DFT results

C7Cl5N (space group Pc) / r²SCAN+D3(BJ) / calculated lowest direct band-gap energy E_dir 3.181 eV
C24H16 (space group P21) / HISS / calculated lowest direct band-gap energy E_dir 1.726 eV [measured: C24H16 (P21): optical gap = 2.21 eV (film, UV-vis absorption onset)]
zinc metavanadate (space group C2) / HSE / calculated lowest direct band-gap energy E_dir 4.121 eV / median optical excitation energy 7.210 eV [measured: ZnV2O6 (C2/m): smallest direct gap = 2.6 eV (powder, diffuse reflectance)]
S4Sb4Si3Sn (space group P1), cell parameters taken from SnSi3As4S4 / HSE06+D3(BJ) / calculated lowest direct band-gap energy E_dir 0.992 eV
Ag3FrK2Sb2 (space group R-3m), cell parameters taken from FrRb2Ag3Sb2 / DD-PBE0 / calculated lowest direct band-gap energy E_dir 1.734 eV
lanthanum(III) oxide (space group Pnma), +0.5% (100) biaxial strain / PBE0 / calculated lowest direct band-gap energy E_dir 4.815 eV [measured: La2O3 (C-form, Ia-3): optical gap = 5.6 eV (film, onset of strong absorption, UV absorption edge)]
BeF4K2 (space group I-42m) / HSE / calculated lowest direct band-gap energy E_dir 8.779 eV / median optical excitation energy 20.80 eV
Cd3Mg2SSeTe3 (space group C222_1) / HSE / calculated lowest direct band-gap energy E_dir 2.032 eV
2H delafossite copper(I) aluminate / HSE / calculated lowest direct band-gap energy E_dir 3.988 eV / median optical excitation energy 7.823 eV
Ag2Cl6Te (space group R-3) / HSE06+D3(BJ) / calculated lowest direct band-gap energy E_dir 3.587 eV
4H-ZnS (space group P63mc), +1.8% shear strain between [0001] and [1-100] / GGA-PBEsol / calculated lowest direct band-gap energy E_dir 2.099 eV [measured: unstrained ZnS (4H, P63mc): band gap = 3.85 eV]
Mg2Pb3S3Se2 (space group Imm2) / GGA-PBEsol / calculated lowest direct band-gap energy E_dir 0.699 eV
BaCu2F2Se2Sr (space group P4mm) / HSE / calculated lowest direct band-gap energy E_dir 2.708 eV / median optical excitation energy 6.905 eV
Lu3AlO6 (space group Cmc21), +2.4% biaxial strain in the (100) plane / HSE / calculated lowest direct band-gap energy E_dir 5.797 eV / strain energy 14.33 meV/atom / ⟨σ_∥⟩ (tension positive) 7.677 GPa
CdInAsTe (space group R3m) / PBEsol0 / calculated lowest direct band-gap energy E_dir 1.074 eV
Ba2NiPtO6 (space group P3m1) / WC / calculated lowest direct band-gap energy E_dir 1.110 eV
zinc-blende SiSn / B3LYP / calculated lowest direct band-gap energy E_dir 1.545 eV
C4H9N (space group P2_1/c) / non-SCC DFTB+LJ (tight binding) / calculated lowest direct band-gap energy E_dir 13.63 eV
Cd5OTe4 (space group I-4m2) / HSE / calculated lowest direct band-gap energy E_dir 1.234 eV
scheelite-type yttrium orthovanadate, [001] axis strained uniaxially by -3% / HSE / calculated lowest direct band-gap energy E_dir 4.467 eV / strain energy 6.035 meV/atom / uniaxial stress σ (positive in tension) -5.417 GPa [measured: YVO4 (I41/amd): optical gap = 3.78 eV (at an unstated temperature, by optical absorption, on a single crystal)]
Cd5MgS3Te3 (space group P3m1) / M08-SO / calculated lowest direct band-gap energy E_dir 2.498 eV
AlBiO6Pb2 (space group Fm-3m) / HSE / calculated lowest direct band-gap energy E_dir 1.821 eV
Ti3SSe5 (space group Cm), on the lattice of Sn3SSe5 / MGGAC / calculated lowest direct band-gap energy E_dir 0.519 eV
CH6F6N3As (space group R-3m), at 6 GPa / rVV10 (remark: doubtful: two programs disagree under rVV10) / calculated lowest direct band-gap energy E_dir 2.150 eV
Ag2GeTe3 (space group Cmc2_1), under biaxial strain of -4.5% in the (100) plane, other dimensions fixed / optB88-vdW (remark: doubtful: the gap is so narrow that the bands may be crossed or inverted) / calculated lowest direct band-gap energy E_dir 0.103 eV
BeCd3Mg2Se6 (space group P3m1) / DD-r²SCANH / calculated lowest direct band-gap energy E_dir 2.404 eV
BrCl5Cs2Ni (space group I4mm) / HSE / calculated lowest direct band-gap energy E_dir 1.853 eV
MgGeS3 (space group Pnma) / GW (G₀W₀@r²SCAN) / calculated lowest direct band-gap energy E_dir 1.186 eV / median optical excitation energy 4.210 eV
Be3HgZn3S7 (space group R3m) / r²SCAN+rVV10 / calculated lowest direct band-gap energy E_dir 1.781 eV
C7H4BrNO (space group P21), at 4 GPa / evGW0@r²SCAN / calculated lowest direct band-gap energy E_dir 4.863 eV
CuFSeSr (space group P4/nmm) / DFT-LDA / calculated lowest direct band-gap energy E_dir 1.406 eV [measured: CuFSeSr (P4/nmm): optical gap = 2.8 eV (at an unstated temperature, by optical transmission, on a film)]
Rh4S3Sb4Se (space group R3), under biaxial strain of +3% in the (0001) plane, other dimensions fixed / HSE / calculated lowest direct band-gap energy E_dir 1.730 eV / hole conductivity effective mass (directional harmonic mean) 0.352 m₀ / strain energy 30.28 meV/atom / ⟨σ_∥⟩ (tension positive) 8.296 GPa